formula  symmetry  system  theory  remark  result  measured
InAlSe₂  P4/mmm  periodic 1/1 multilayer  DFT-PBEsol  -  calculated band gap 0.00 eV  -
AgScS2  I-42d  -  SCAN  -  calculated band gap 2.06 eV  -
Ir₂SrBa  Pmc2₁  -  DFT (r2SCAN)  -  density of states within about 0.4 eV of the Fermi level 0.490 states/eV per atom  -
Te₂As₂S  -  2D form, 2L, parallel, top-layer Te over bottom-layer As  sX-LDA  -  calculated band gap 1.00 eV  -
SnPbO2  Pmm2  3 + 3 superlattice  r2SCAN+D3(BJ)  -  density 7.962 g/cm³; mean distance to the nearest neighbour 2.226 Å; lattice constant a 3.886 Å; lattice constant b 11.71 Å; lattice constant c 4.920 Å; mean distance from Sn to its 4 nearest neighbours 2.207 Å  -
MgCoPtIn  P4/mmm  1 + 1 superlattice  MACE-MPA-0 (machine-learned potential)  -  bulk modulus 117 GPa  -
cubic calcium zirconate  Pm3̄m  -  hybrid DFT (HSE06)  -  density 4.312 g/cm³; mean distance to the nearest neighbour 2.221 Å; lattice constant a 4.102 Å; mean distance from Zr to its 6 nearest neighbours 2.051 Å  a = 4.02 Å (diffraction); CaZrO3 (perovskite type, Pnma): density 4.621 g/cm³ (X-ray cell volume)
IrSnPb  P4/nmm  1 + 1 superlattice  DFT-PBEsol  -  reflectance at 589 nm 61.47 %; refractive index at 589 nm 2.854; extinction coefficient at 589 nm 3.843; refractive index at 193 nm 1.281; extinction coefficient at 193 nm 2.298  -
W6SnPb  Pm-3  1 + 1 superlattice  optPBE-vdW  -  formation energy 0.64 eV/atom  -
NiY  P6₃/mmc  -  r2SCAN+rVV10  -  volume 20.4 Å³/atom  NiY (Pnma): volume 20.34 Å³/atom (diffraction)
SnV₂Sb  Pmmm  periodic 1/1 multilayer  DFT (r2SCAN)  -  formation energy -0.14 eV/atom  -
CsKBa2Sb2  P-3m1  1 + 1 superlattice  vdW-DF-C09  -  transverse speed of sound in a polycrystal 1.855 km/s; elastic Debye temperature 181.1 K  -
InAlPd₆  R3̄m  periodic 2/2 multilayer  hybrid DFT (HSE06)  -  volume 15.3 Å³/atom  -
BiHgSr  P6₃mc  -  DFT-PBEsol  -  volume 30.6 Å³/atom  -
AuB₂  P6/mmm  -  hybrid DFT (HSE06)  doubtful: it includes the strain energy of another functional's geometry  formation energy 0.74 eV/atom  -
β′-RuNb  -  -  RPA@r2SCAN  -  formation energy -0.21 eV/atom  -
Cs2MnCdBr6  P-3m1  1 + 1 superlattice  DFT (LDA)  -  magnetic moment 0.50 μB/atom  -
MoWP₂Br₂  P3m1  -  r2SCAN+D3(BJ)  -  density 7.280 g/cm³; mean distance to the nearest neighbour 2.494 Å; lattice constant a 3.231 Å; lattice constant c 12.65 Å; mean distance from P to its 3 nearest neighbours 2.438 Å  -
Al₂NbTi  P4/mmm  periodic 3/3 multilayer  hybrid DFT (HSE06)  -  bulk modulus 140 GPa  -
3C-germanium carbide  -  -  DFT-PBEsol  -  hole mass (harmonic mean over directions) 0.338 m_e  -
AgLi₃H₄S₄  P2  -  hybrid DFT (HSE06)  -  density 2.196 g/cm³; mean distance to the nearest neighbour 1.733 Å; lattice constant a 5.651 Å; lattice constant b 5.654 Å; lattice constant c 6.180 Å; β of the conventional cell 91.76 °  -
CuInSe₂ (copper indium diselenide)  P4̄m2  -  DFT-PBEsol  -  elastic constant C44 31.29 GPa; Poisson's ratio (Hill average) 0.342; longitudinal speed of sound in a polycrystal 4.018 km/s; transverse speed of sound in a polycrystal 1.971 km/s; elastic Debye temperature 228.2 K  CuInSe2 (I-42d): Poisson's ratio 0.35 (polycrystal, 295 K, from pulse-echo speeds of sound), longitudinal speed of sound 4.143 km/s (polycrystal, 295 K, ultrasonic pulse-echo), Debye temperature 222 K (limit T to 0 K); CuInSe2 (diamond-like, I-42d): transverse speed of sound 2.1 km/s (literature experiment)
Cd₂Ni₂Pt₂TiZr  P4̄m2  periodic 2/2 multilayer  DFT (r2SCAN)  -  calculated band gap 0.00 eV  -
USb₂O₆  C2/m  -  HSE06+D3(BJ)  -  hole mass (harmonic mean over directions) 0.757 m_e  -